PBE+U predicts that KCrSnO₄ (Cc, No. 9) has an atomic volume of 18.3 A^3/atom.

In experiments on GeO2 (P3221), the volume is 13.54 Å³/atom (298 K, diffraction). rigid-ion Morse (force field) gives alpha-quartz GeO₂ (P3₂21, No. 154) an atomic volume of 16.6 A^3/atom.

Experiment gives unstrained CaTiSiO5 (C2/c) a volume of 12.44 Å³/atom (diffraction). PBEsol predicts that CaTiSiO₅ (C2/c, No. 15) (+4.5% biaxial strain parallel to (100)) has an atomic volume of 12.4 A^3/atom.

PBE gives Co₃NiSi₈ (R-3m, No. 166) an atomic volume of 12.9 A^3/atom.

Experiment gives unstrained MnSbSe2I (C2/m) a volume of 27.15 Å³/atom (153 K, diffraction). MACE-MPA-0 (machine-learned potential) predicts that MnSbSe₂I (C2/m, No. 12) (+1.5% biaxial strain parallel to (001)) has an atomic volume of 28.7 A^3/atom.

PBE predicts that L11 PtAg (R-3m, No. 166) has an atomic volume of 16.4 A^3/atom.

LDA predicts that Sc₃BBi (Pm-3m, No. 221) has an atomic volume of 19.1 A^3/atom.

PET-MAD-S 1.6 (machine-learned potential) gives Ba₄AlSn₃ (Pmm2, No. 25) an atomic volume of 39.2 A^3/atom.

r2SCAN predicts that ordered Ge₀.₂₅Si₀.₇₅ (P2/m, No. 10) has an atomic volume of 20.7 A^3/atom.

rev-vdW-DF2 predicts that ordered Ta₀.₅Nb₀.₅MoS₄ (Imm2, No. 44) (+2% biaxial strain parallel to (010)) has an atomic volume of 19.2 A^3/atom.

r2SCAN gives Ir3Ge7-type Mo₃Sb₇ (uniaxial strain ∥ [111]: +1%) an atomic volume of 22.4 A^3/atom.

rigid-ion Morse (force field) gives ZnGeO3 (C2/c) (+3.6% uniaxial strain along [001]) an atomic volume of 13.6 A^3/atom.

PBE+D3(BJ) gives CuH₄BiO₄ (P2/m, No. 10) an atomic volume of 10.1 A^3/atom.

LDA gives ordered Mg₀.₅Zn₀.₅O (P-4m2, No. 115) an atomic volume of 11.5 A^3/atom.

PET-OMat-S (machine-learned potential) gives In5GaSb6 (C2/m) an atomic volume of 28.2 A^3/atom.

r2SCAN predicts that CaZrMn2Co2 (Imm2) (remark: doubtful: it relaxed to a cell whose proportions differ from the given one's by over 8%) has an atomic volume of 16.4 A^3/atom.

SevenNet-0 (machine-learned potential) gives LaYO₃ (C2/m, No. 12) (-1% biaxial strain parallel to (001)) an atomic volume of 15.1 A^3/atom.

MACE-MPA-0 (machine-learned potential) gives RbO (F-43m, No. 216) an atomic volume of 31.4 A^3/atom.

PBEsol gives ordered InGa₀.₅Al₀.₅O₃ (R3, No. 146) (+2% biaxial strain parallel to (0001)) an atomic volume of 11.1 A^3/atom.

MS2 gives ordered Sn₀.₅Si₁.₅Ge₃Pb (P31m, No. 157) an atomic volume of 25.7 A^3/atom.

Measurements on unstrained MgS (Fm-3m) find a volume of 17.61 Å³/atom (diffraction). PBE predicts that wurtzite MgS (P63mc) (-0.8% biaxial strain in the (0001) plane) has an atomic volume of 22.9 A^3/atom.

vdW-DF-cx predicts that MgZn₂O₃ (P3m1, No. 156) (+1.5% biaxial strain parallel to (0001)) has an atomic volume of 12.3 A^3/atom.

Experiment gives Cu (Fm-3m) a volume of 11.60 Å³/atom (diffraction). EAM (force field) gives Cu (Cmcm) an atomic volume of 12.4 A^3/atom.

PBEsol predicts that ordered Sn₀.₇₅Ge₀.₂₅ (C2/m, No. 12) (uniaxial strain ∥ [100]: +0.75%) has an atomic volume of 24.9 A^3/atom.

PBEsol predicts that Mg₂PCl (P-6m2, No. 187) has an atomic volume of 22.4 A^3/atom.

Experiment gives TiN (Fm-3m) a volume of 9.49 Å³/atom (diffraction). TPSS predicts that rock-salt TiN (Fm-3m) has an atomic volume of 9.6 A^3/atom.

rev-vdW-DF2 predicts that MoVSn₂Se₈ (Pm, No. 6) (-0.8% biaxial strain parallel to (001)) has an atomic volume of 23.1 A^3/atom.

As measured, Co (Fm-3m) at ambient pressure has a volume of 11.13 Å³/atom (291 K, diffraction). EAM (force field) predicts that β-Co (under an applied pressure of 5 GPa) has an atomic volume of 10.9 A^3/atom.

PBE gives SrAl2ZrO6 (R32) an atomic volume of 10.5 A^3/atom.

In experiments on AlN (P63mc), the volume is 10.43 Å³/atom (diffraction). AM05 gives wurtzite AlN (P6₃mc, No. 186) an atomic volume of 10.5 A^3/atom.

PBE+D3(BJ) predicts that AgLiS (Cmcm, No. 63) (+2% biaxial strain parallel to (010)) has an atomic volume of 18.0 A^3/atom.

MACE-MPA-0 (machine-learned potential) gives Sn₂TiNbO₆ (P4/mmm, No. 123) an atomic volume of 13.3 A^3/atom.